Computed values

When the point defect Li_Ge in pyrite-type GeN₂ in Pa3̄ (1 in every 8 substituted) is calculated with vdW-DF2, the calculated widest gap in the density of states around EF is 1.854 eV and the calculated E_gap (HOMO-LUMO) is 0.000 eV.
When the point defect Ni_Li in Bi1 Br6 Cs1 Li2 in R3̄ (1 in every 6 substituted) is calculated with hybrid DFT (HSE06) (remark: doubtful), the calculated widest gap in the density of states around EF is 1.415 eV.
We ran HISS on ilmenite-type LiNbO3 in R-3 and found that its calculated widest gap in the density of states around EF is 6.455 eV and its calculated E_gap (HOMO-LUMO) is 6.455 eV. When LiNbO3 (ferroelectric, congruent, R3c) is measured, the optical gap is 3.94 eV (UV-VIS absorption).
We ran DFT (r2SCAN) on As substituting for Te (site 1 of 5) in Mg2Cd4SeTe5 in P3m1 (1 in 15) (remark: doubtful: the moment doesn't fit the electron count, so bands are partly filled on this k-mesh) and found that its calculated widest gap in the density of states around EF is 1.038 eV and its calculated E_gap (HOMO-LUMO) is 0.000 eV.
When the point defect Te_S (site 1 of 3) in copper zinc silicon sulfide in Pmn2₁ (1 in every 16 substituted) is calculated with r²SCAN+D4, the calculated widest gap in the density of states around EF is 1.558 eV and the calculated E_gap (HOMO-LUMO) is 1.558 eV. Experimentally, undoped Cu2ZnSiS4 (wurtz-stannite, Pmn21) has a band gap of 2.97 eV (300 K, indirect).
We ran RS-DDH on the point defect Se_Al (site 1 of 2) in strontium dialuminate in C2/c (1 in every 8 substituted) and found that its calculated widest gap in the density of states around EF is 3.873 eV, its calculated E_gap (HOMO-LUMO) is 3.873 eV, its cell spin magnetic moment is 1 Bohr magnetons and its highest spin magnetic moment among all atomic sites is 0.439 Bohr magnetons. In the lab, SrAl4O7 (C2/c) shows an optical gap of 5.11 eV (powder, doped with 15% Dy3+, combustion synthesis, UV absorption).
When a neutral Cr vacancy in K2SrCr2O8 in R-3m (26-atom cell) is calculated with hybrid DFT (HSE06) (remark: doubtful: the cell's symmetry or starting geometry may have kept it from a lower structure), the calculated widest gap in the density of states around EF is 3.014 eV, the calculated E_gap (HOMO-LUMO) is 3.014 eV, the cell spin magnetic moment is 6 Bohr magnetons and the highest spin magnetic moment among all atomic sites is 1.535 Bohr magnetons.
We ran r²SCAN+rVV10 on Si substituting for As in Sb2AsS2 in C2/m (1 in 6) and found that its calculated widest gap in the density of states around EF is 0.446 eV and its calculated E_gap (HOMO-LUMO) is 0.000 eV.
When Ra substituting for K (site 1 of 2) in FrK3Cl4 in Cmmm (1 in 12) is calculated with DFT-PBEsol, the calculated widest gap in the density of states around EF is 4.426 eV and the calculated E_gap (HOMO-LUMO) is 0.000 eV.
When the neutral point defect Cuᵢ in germanium monoselenide in Cm (30-atom supercell) is calculated with DFT (r2SCAN), the calculated widest gap in the density of states around EF is 0.711 eV and the calculated E_gap (HOMO-LUMO) is 0.000 eV. Experiment gives undoped GeSe (Pnma) a band gap of 1.0 eV (single crystal, optical absorption).
We ran hybrid DFT (HSE06) on the point defect Ge_Al in strontium thioaluminate in Cccm (1 in every 12 substituted) and found that its calculated widest gap in the density of states around EF is 2.158 eV, its calculated E_gap (HOMO-LUMO) is 0.873 eV, its cell spin magnetic moment is 1 Bohr magnetons and its highest spin magnetic moment among all atomic sites is 0.193 Bohr magnetons.
When chalcopyrite CdSiSb₂ is calculated with CAM-B3LYP, the calculated widest gap in the density of states around EF is 3.040 eV and the calculated E_gap (HOMO-LUMO) is 3.040 eV.
We ran hybrid DFT (HSE06) on the neutral point defect V_O (site 3 of 3) in gadolinium pyrogermanate in C2/m (33-atom supercell) and found that its calculated widest gap in the density of states around EF is 4.343 eV, its calculated E_gap (HOMO-LUMO) is 4.343 eV, its cell spin magnetic moment is 42 Bohr magnetons and its highest spin magnetic moment among all atomic sites is 6.926 Bohr magnetons.
When a neutral N vacancy in Mn2FeC6N6 in P-31m (30-atom cell) is calculated with hybrid DFT (HSE06) (remark: doubtful), the calculated widest gap in the density of states around EF is 2.857 eV, the calculated E_gap (HOMO-LUMO) is 2.857 eV, the cell spin magnetic moment is 3 Bohr magnetons and the highest spin magnetic moment among all atomic sites is 4.530 Bohr magnetons.
We ran vdW-DF on Ag substituting for Li (site 1 of 2) in Li2ZnSnSe4 in Pc (1 in 8) and found that its calculated widest gap in the density of states around EF is 1.485 eV and its calculated E_gap (HOMO-LUMO) is 1.485 eV. Experiment gives undoped Li2ZnSnSe4 (monoclinic, Pc) a band gap of 1.87 eV.
We ran AM05 on rock salt gallium(III) nitride in Fm3̄m and found that its calculated widest gap in the density of states around EF is 0.588 eV and its calculated E_gap (HOMO-LUMO) is 0.588 eV. Measurements on GaN (2H, P63mc) find a band gap of 3.4 eV.